Computed values

Formula; Space group; System; experiment; Method; V/N [Å³ per atom]
Mg3VO4; Cmmm; -; -; r²SCAN; 9
orthorhombic beryllium silicon nitride; -; -; volume 8.36 Å³/atom (diffraction); r²SCAN; 8
RaRhCuH6; P312; -; -; r²SCAN; 12
FeRhO3; P63/mmc; -; -; PBE0; 11
MgNi2Pd9Te2; P4/mmm; -; -; r²SCAN; 16
Nb2Fe3Zn; P63/mmc; -; -; r2SCAN+rVV10; 14
CrFeAs; P-62m; -; -; r²SCAN; 15
IrO(AsO4); Pnna; -; -; r2SCAN+rVV10; 16
AuGa3O6; P21/m; -; -; r²SCAN; 12
double perovskite LiNd2OsO6; -; -; -; r²SCAN; 12
AgGaSiO5; P4/nmm; -; -; r²SCAN; 12
ScRuSn2; Cmcm; -; -; r²SCAN; 20
Na2BeSiO4; I-4; -; Na2BeSiO4 (Pca21): volume 10.51 Å³/atom (diffraction); r²SCAN; 10
ordered Sn0.75Ge0.25; P-4m2; -; -; r²SCAN; 32
LaMnFeCrN4; P1; -; -; r²SCAN; 12
Mn(O2)(SO4)·4H2O; C2/c; -; -; r2SCAN+U+rVV10; 9
TlGeSe3; Aea2; -; -; r²SCAN; 31
MgAl2SiO6; P21/c; -; -; r²SCAN; 10
In2SbSe5; P2/c; -; -; r2SCAN+rVV10; 27
V2MoO6; Cm; -; -; r2SCAN+U; 14
Hf7Si; Fmmm; -; -; r²SCAN; 21
high cristobalite (silica); -; -; volume 15.04 Å³/atom (diffraction); HSE; 17
Hf9Zr5Ge2O32; P-42m; -; -; HSE; 11
ZnHfRuO6; P42nm; -; -; r²SCAN; 11
LiLa2Cr3O6(CO3)2; P-1; -; -; r²SCAN; 11
FeTiAsSe2; C2/m; -; -; r2SCAN+rVV10; 19
Al3Si; C2/m; ISPIN = 1; -; r²SCAN; 18
CuAl2SiTe6; P3; -; -; r2SCAN+rVV10; 29
Ba6Ni3O10; Imm2; -; -; r²SCAN; 16
Mo3Mn; P4/mmm; -; -; r²SCAN; 15
Zr2TiN4; Amm2; -; -; r²SCAN; 11
Ta3Bi5; Cccm; -; -; r2SCAN+rVV10; 29